KLaHf2O6 in Amm2, #38 was studied in MACE-MPA-0 (machine-learned potential), where its lowest optical phonon frequency at Γ (imaginary shown as negative) equals -30.81 cm⁻¹. Within PET-OMat-S (machine-learned potential), MnFeCoNi9 in Amm2 is found to have an arithmetic mean of the Voigt and Reuss shear moduli of 91.83 GPa, an E_Hill of 234.9 GPa, a Poisson's ratio from the Hill-averaged bulk and shear moduli of 0.279, a polycrystalline longitudinal sound velocity of 5.856 km/s, a transverse sound velocity v_t of the polycrystalline aggregate of 3.241 km/s and a Debye characteristic temperature from elastic data of 482.7 K. Within DFT-PBEsol, spinel mercury chromium sulfide (under uniaxial strain of -3% in the [001] direction) is found to have a mean density of states in a window of roughly ±0.4 eV centred on E_F of 0.095 states/eV per atom, a near-E_F spin polarization of 39.57 %, a highest spin moment of any atom of 2.642 μ_B, a strain energy of 3.140 meV per atom and an axial stress under uniaxial loading (tensile positive) of -1.712 GPa. Experimentally, unstrained HgCr2S4 (Fd-3m) has an ordered moment of 2.71 μB (for Cr, 4.2 K). zinc-blende ZnS was studied in Stillinger-Weber (force field), where its mean atomic volume equals 19.7 Å3/atom. In experiments on ZnS (F-43m), the volume is 19.78 Å³/atom (diffraction). Sn3GeSi2N8 in Pm, #6 ((100) biaxial strain, ε = +0.75%) was studied in DFT-PBEsol, where its electron effective mass equals 0.24 mₑ. A nanosheet of InBiPBr was studied in DFT-PBEsol, where its computed band gap equals 0.00 eV. VMnFe4 in P63mc, #186 (lattice fixed to that of TaMnFe4) was studied in DFT-PBEsol (remark: doubtful), where its mean density of states in a window of roughly ±0.4 eV centred on E_F equals 1.314 states/eV per atom, its near-E_F spin polarization equals -9.91 % and its highest spin moment of any atom equals 3.145 μ_B. Fe7Co in Im-3m, #229 ((001) biaxial strain, ε = +2.4%) was studied in EAM (force field), where its mean atomic volume equals 11.8 Å3/atom. Within GLLB-SC, ZrPCl in P3m1, #156 is found to have a harmonic mean of the directional hole effective masses of 1.272 mₑ. Within HSEsol, LaAgO2 in R-3m, #166 is found to have a computed minimum direct band gap of 4.312 eV. Within DFT (LDA), ZrNbO4 in P21, #4 is found to have a mass per unit volume of 6.283 g cm⁻³, an average nearest-neighbor distance ⟨d_NN⟩ of 2.051 angstrom, an a of 5.027 angstrom, a b-axis lattice constant of 5.080 angstrom, a lattice parameter c of 5.245 angstrom and an angle between the a and c axes of the conventional cell of 101.8 °. Ag2MnSn in Fm-3m, #225 was studied in DFT-PBE, where its lowest optical phonon frequency at Γ (imaginary shown as negative) equals 95.43 cm⁻¹. TaNbO5 in C2/m (-1% uniaxial strain along [010]) was studied in PET-OMat-S (machine-learned potential), where its mean atomic volume equals 14.2 Å3/atom. Ag4OS in P-43m, #215 was studied in DFT-PBEsol, where its harmonic mean of the directional hole effective masses equals 0.422 mₑ, its elastic stiffness coefficient c11 equals 70.60 GPa, its elastic stiffness coefficient c12 equals 68.95 GPa and its elastic stiffness coefficient c44 equals -2.81 GPa. Within PET-OMat-S (machine-learned potential), Al2MoO6 in P-31m, #162 is found to have a bulk elastic modulus of 227 GPa. Within DFT-PBE, titanium aluminide in P4/mmm, #123 (lattice fixed to that of MnAl) is found to have a computed band gap of 0.00 eV. Experiment gives unstrained TiAl (phase not stated) a band gap of 0 eV (metallic, no gap).